DFT results

When unstrained GaP (F-43m) is measured, the bulk modulus is 88.7 GPa. MACE-MPA-0 (machine-learned potential) predicts that gallium(III) phosphide (GaP) in P6<sub>3</sub>mc, #186 (on the lattice of InP) has a bulk modulus of 19 GPa.
SevenNet-0 (machine-learned potential) gives IrPt<sub>3</sub>GeSi<sub>3</sub> in Pm, #6 a bulk modulus of 153 GPa.
Measurements on CdS (wurtzite, P63mc) find a bulk modulus of 62 GPa (298 K). LDA predicts that rock-salt cadmium(II) sulfide in Fm-3m, #225 has a bulk modulus of 92 GPa.
rVV10 gives 1T-platinum(IV) sulfide a bulk modulus of 54 GPa.
As measured, HfGeO4 (I41/a) has a bulk modulus of 242 GPa. WC predicts that hafnium germanate (HfGeO<sub>4</sub>) in I-4m2, #119 has a bulk modulus of 176 GPa.
SCAN predicts that lithium sodium arsenide (Li<sub>2</sub>NaAs) in Fm-3m, #225 has a bulk modulus of 34 GPa.
PBEsol gives ZrNbB4 in P6/mmm (on the lattice of TiNbB4) a bulk modulus of 389 GPa.
PBEsol predicts that Fe3Si in Pm-3n (on the lattice of V3Si) has a bulk modulus of 103 GPa.
PET-OMAD-S (machine-learned potential) predicts that Cs2CuAlCl6 in P4/mmm has a bulk modulus of 24 GPa.
PET-OMat-S (machine-learned potential) gives hafnium platinum silicide (HfPtSi) in F-43m, #216 a bulk modulus of 178 GPa.
PET-MAD-S 1.6 (machine-learned potential) gives Ga3Al3NAs5 in Pm a bulk modulus of 76 GPa.
In the lab, Mo (Im-3m) shows a bulk modulus of 271 GPa. revTPSS gives body-centered cubic molybdenum a bulk modulus of 284 GPa.
MACE-MPA-0 (machine-learned potential) gives ordered ScIn<sub>0.5</sub>Ga<sub>0.5</sub>O<sub>3</sub> in P-6m2, #187 a bulk modulus of 162 GPa.
PBE gives yttrium scandium indium nitride (YScInN<sub>3</sub>) in P3m1, #156 a bulk modulus of 170 GPa.
SevenNet-0 (machine-learned potential) predicts that lanthanum bismuth gallium oxide (LaBiGa<sub>2</sub>O<sub>6</sub>) in P4/mmm, #123 has a bulk modulus of 174 GPa.
PET-OMat-S (machine-learned potential) predicts that scandium aluminum nitride (Sc<sub>5</sub>Al<sub>2</sub>N<sub>7</sub>) in C2/m, #12 has a bulk modulus of 207 GPa.